Within B3LYP, half-Heusler ScRhTe is found to have a theoretical lowest direct bandgap of 1.495 eV. HfAgSn2 [P4/mmm] was studied in DFT (PBEsol), where its intrinsic resistivity at 300 K equals 26.1 μΩ·cm. epsilon-Ti2N [P42/mnm] was studied in DFT-LDA, where its DOS near E_F (about ±0.4 eV) equals 0.533 states/eV per atom. ordered Ga0.25Al0.75Sb [Pmm2] was studied in r2SCAN meta-GGA, where its mean clamped-ion dielectric constant equals 11.25 and its n_∞ (orientational average) equals 3.354. ordered Mg0.4Cd0.6Se [I-4m2] ((001) biaxial strain, ε = +1%) was studied in HSE06 hybrid DFT, where its theoretical energy band gap equals 2.24 eV. BaAg2Te2 [I4/mmm] was studied in PET-OMAD-S (machine-learned potential) (remark: without LO-TO splitting), where its highest phonon wavenumber at q = 0 (without LO–TO splitting) equals 125 cm-1. Sc3S4 [I4/mmm] was studied in HSE06 hybrid DFT, where its theoretical energy band gap equals 0.00 eV. ordered Ga0.75Al0.25As [Cm] (in the unit cell of Ga3AlP4) was studied in r2SCAN meta-GGA, where its mean NN distance equals 2.365 Å and its ⟨d⟩ from the As site to its 4 NNs equals 2.371 Å. Within HSE06 hybrid DFT, L12 NbRu3 [Pm-3m] (-2.4% equibiaxial strain in (111), other strain components zero) is found to have a theoretical energy band gap of 0.00 eV. In experiments on unstrained NbRu3 (phase not stated), the band gap is 0 eV (a metal, no gap). NbRuCu [P63/mmc] (in the unit cell of NbRuIr) was studied in DFT (PBEsol), where its mean NN distance equals 2.594 Å and its ⟨d⟩ from the Cu site to its 11 NNs equals 2.752 Å. Within r2SCAN+rVV10, H4SnN2F2 [C2/m] (remark: doubtful: it includes the strain energy of another functional's geometry) is found to have a ΔE_f of -1.13 eV atom⁻¹. In2AlP2As [P3m1] was studied in PET-MAD-S 1.6 (machine-learned potential), where its lowest zone-center optical phonon frequency (negative if imaginary) equals 50.44 cm-1, its orientation-averaged phonon thermal conductivity at room temperature equals 32.88 W m-1 K-1, its in-plane (⊥ c) lattice thermal conductivity at room temperature equals 36.48 W m-1 K-1, its κ_L along the c axis at room temperature equals 25.68 W m-1 K-1 and its orientation-averaged phonon thermal conductivity at room temperature for isotopically pure material equals 32.97 W m-1 K-1. Within r2SCAN meta-GGA, Na2PtSe2 [Cmc21] (under uniaxial strain of -1.2% in the [010] direction) is found to have a lowest zone-center optical phonon frequency (negative if imaginary) of 21.85 cm-1. Within DFT (PBEsol), Nb2Mo3 [R-3m] (at 4 GPa) is found to have a DOS near E_F (about ±0.2 eV) of 0.574 states/eV per atom. TaNb2Mo5 [I4/mmm] was studied in DFT-LDA, where its DOS near E_F (about ±0.2 eV) equals 0.514 states/eV per atom. Within rigid-ion Morse (force field), ordered Zr0.5Ti0.5O2 [C2] ((001) biaxial strain, ε = -3%) is found to have a cell volume per atom of 12.6 Å³ per atom. BeGa2Te3Se [P1] was studied in PET-OMAD-S (machine-learned potential), where its bulk modulus equals 38 GPa. K4PdPtS4 [Cm] was studied in DFT (PBEsol) (remark: doubtful), where its hole effective mass (harmonic mean over directions) equals 1.327 m₀. ordered BeSn0.5Si0.5P2 [I-4] was studied in DFT (PBEsol), where its bulk modulus equals 87 GPa. Within r2SCAN meta-GGA, ordered In0.25Ga0.75P0.5As0.5 [P3m1] (at 4 GPa) (remark: without LO-TO splitting) is found to have a highest phonon wavenumber at q = 0 (without LO–TO splitting) of 392 cm-1. Within r2SCAN meta-GGA, Ta4Mo [R-3m] is found to have a length of lattice vector a of 4.620 Å, a unit-cell parameter c of 14.18 Å, a crystal density of 15.57 g/cm^3 and a mean NN distance of 2.776 Å. Within r2SCAN meta-GGA, SrCoO6Br [P312] (-1% uniaxial strain along [0001]) is found to have an E_strained − E_unstrained of 0.524 meV per atom and a uniaxial stress (tension positive) of -1.353 GPa. Al3Si [Pm-3m] was studied in r2SCAN+D3(BJ), where its cell volume per atom equals 15.0 Å³ per atom. Sc2AsTe [P63/mmc] ((0001) biaxial strain, ε = -2%) was studied in r2SCAN meta-GGA, where its length of lattice vector a equals 3.897 Å, its unit-cell parameter c equals 13.55 Å, its crystal density equals 5.449 g/cm^3, its mean NN distance equals 2.752 Å, its shortest center-to-vertex distance in the Te coordination polyhedron equals 2.964 Å and its longest Te bond length in the first coordination shell equals 2.964 Å. Within r2SCAN meta-GGA, Cs4AgI3 [Cmmm] (at 2 GPa) is found to have a mean clamped-ion dielectric constant of 3.290 and a n_∞ (orientational average) of 1.814. Ga2Se3 [Imm2] (in the unit cell of Ga2S3) was studied in r2SCAN meta-GGA, where its mean NN distance equals 2.338 Å and its Se-site bond distance averaged over the first neighbor shell equals 2.375 Å. Within DFT (PBEsol), ordered AgTa0.5Nb2.5O8 [P1] is found to have an ε_s of 31.9. Ga2AlN2P [P3m1] (-2% biaxial strain in the (11-20) plane) was studied in r2SCAN meta-GGA, where its cell volume per atom equals 13.4 Å³ per atom. NiSi2 [Fm-3m] was studied in DFT (PBEsol), where its DOS near E_F (about ±0.2 eV) equals 0.298 states/eV per atom, its average Fermi velocity equals 6.564 10⁵ m/s, its Drude plasma energy ħω_p averaged over directions equals 5.518 eV and its orientationally averaged ρλ figure of merit equals 12.95 10⁻¹⁶ Ω m². In experiments on it, the plasma energy is 4.6 eV. VIrCo [P63/mmc] was studied in SevenNet-0 (machine-learned potential), where its ΔE_f equals -0.32 eV atom⁻¹. Within r2SCAN+rVV10, In3Al5P6Bi2 [R3m] (remark: doubtful: it includes the strain energy of another functional's geometry) is found to have a ΔE_f of -0.32 eV atom⁻¹. Within HSE06 hybrid DFT, Hf2Ti3Rh [R-3m] is found to have a DOS near E_F (about ±0.2 eV) of 1.098 states/eV per atom.